First-principles data

According to DFT-r2SCAN, the (11$\bar{2}$0) ordered Sn$_{0.25}$Ge$_{0.75}$ surface (space group R3m) (H-capped slab of thickness 10.6 Å) has a calculated energy band gap of 0.65 eV. According to DFT-PBE, a slab cut parallel to the (11$\bar{2}$0) plane of Al$_4$P$_2$S$_3$ (about 8 Å thick, orientation given in the ordered crystal's axes, with tellurium in place of the outermost sulfur) has a near-Fermi-level density of states (DOS, window half-width ≈ 0.2 eV) of 0.410 states/eV per atom. According to DFT-PBE, the (11$\bar{2}$0) MnTe surface (space group P6$_3$/mmc) (6.3-Å-thick slab) (remark: not the ground state) has a surface energy of 0.46 J m⁻². According to MACE-MPA-0 (machine-learned potential), a neutral Ga vacancy (site 2 of 2) in CaGa4O7 (space group C2/c) (24-atom cell, from the pure elements) has an energy of formation of 9.32 eV. At the DFT-PBEsol level, $\mathrm{V_{O}}^{×}$ (site 2 of 3) in NbTaMgO$_6$ (space group P4$_2$nm) (calculated in a cell of 36 atoms) (remark: doubtful: the moment doesn't fit the electron count, so bands are partly filled on this k-mesh) shows a total spin moment per cell of 0.744 Bohr magnetons and a maximum site-projected spin moment of 0.153 Bohr magnetons. According to MACE-MPA-0+D3(BJ) (machine-learned potential), the (100) ZnMg$_5$O$_6$ surface (space group C2/m) (12.8-Å-thick slab) has a surface energy of 1.17 J m⁻². At the HSE06@PBE level, the (110) GaAs surface (12.1-Å-thick slab) shows an electron affinity (EA) of 3.74 eV. Experimentally, it has an electron affinity of 4.07 eV (single crystal, (110) face, photoelectric threshold minus gap). At the SCAN level, I substituting for S in Ag2S (space group Cmcm) (1 in 8) (remark: doubtful: it includes the strain energy of another functional's geometry) shows a substitution energy E$_{sub}$ of 1.34 eV. At the DFT-PBEsol level, a neutral Si vacancy in CuGa2SiN4 (space group P-6m2) (32-atom cell, from the pure elements) shows an energy of formation of 7.98 eV. At the r2SCAN+rVV10 level, Bi$_2$SrO$_6$ (space group P$\bar{3}$1m) shows an elastic constant C$_{44}$ of 39.63 GPa, a Hill-averaged Poisson ratio of 0.305, a speed of sound (longitudinal, polycrystalline) of 4.432 km/s, a transverse elastic wave velocity in the polycrystal of 2.347 km/s and a θ$_D$ from the mean sound velocity of 311.4 K. At the DFT (LDA) level, germanium at the arsenic position (next to 6 Hf and 3 Ru) in hexagonal Hf2Ru2AsP (space group P-6) (1-in-6 replacement) shows a near-Fermi-level density of states (DOS, window half-width ≈ 0.4 eV) of 0.477 states/eV per atom. At the r2SCAN+D3(BJ) level, a nanosheet of In$_6$Se$_5$S (space group Cm) (2 layers thick) shows a mean nearest-neighbour (NN) spacing of 2.614 Å, a height difference Δz between the highest and lowest atoms of 13.80 Å and a mean interlayer spacing ⟨d⟩ of 8.421 Å. According to DFT-r2SCAN, a neutral C vacancy (next to 1 Mo, 3 Ta and 2 W) in Ta2WMoC4 (space group Amm2) (24-atom cell) has a near-Fermi-level density of states (DOS, window half-width ≈ 0.4 eV) of 0.465 states/eV per atom. At the PET-OMat-S (machine-learned potential) level, the (10$\bar{1}$0) MoNiP$_2$ surface (space group P6$_3$/mmc) (8.7-Å-thick slab) shows a surface energy of 1.45 J m⁻². According to rev-vdW-DF2, a nanosheet of InS (space group P6$_3$/mmc) (1L) has an electron affinity (EA) of 4.82 eV. At the PBE+D3(BJ) level, $\mathrm{Ga_{As}}^{×}$ in Ga$_5$InP$_5$As (space group P3m1) (relative to the pure elements, supercell of 48 atoms) (remark: doubtful: it includes the strain energy of another functional's geometry) shows an energy of formation of 1.65 eV. At the DFT-r2SCAN level, the (010) AlGa$_2$As$_3$ surface (space group Imm2) (6.0-Å-thick slab) (remark: doubtful: it includes the strain energy of another functional's geometry) shows a surface energy of 0.76 J m⁻². According to DFT (LDA), a nanosheet of VTiTe$_4$ (space group P2/m) (2 layers thick) has a work function φ of 4.94 eV. According to DFT-r2SCAN, SnPb$_4$Se$_5$ (space group I4/mmm) (remark: doubtful: it includes the strain energy of another functional's geometry) has a formation enthalpy of -0.62 eV atom⁻¹. At the DFT-r2SCAN level, Ca$_3$AsCl$_3$ (space group Pm$\bar{3}$m) shows a lattice parameter along the a axis of 5.751 Å. Experimentally, Ca3AsCl3 (Pm-3m) has a = 5.76 Å. According to DFT-PBEsol, GeHfSiN$_4$ (space group Pm) has a volume of 13.1 A^3/atom. According to DFT-PBEsol, the (110) NbS$_2$ surface (space group P4$_2$/mnm) (8.5-Å-thick slab) has a surface energy of 0.44 J m⁻². According to vdW-DF-C09, a nanosheet of Sb$_2$SeTe$_2$ (space group R3m) (1L) (remark: doubtful) has an electron affinity (EA) of 4.83 eV. According to Stillinger-Weber (force field), ordered Hg$_{0.5}$Zn$_{0.5}$Se$_{0.5}$Te$_{0.5}$ (space group R3m) has a volume of 27.7 A^3/atom.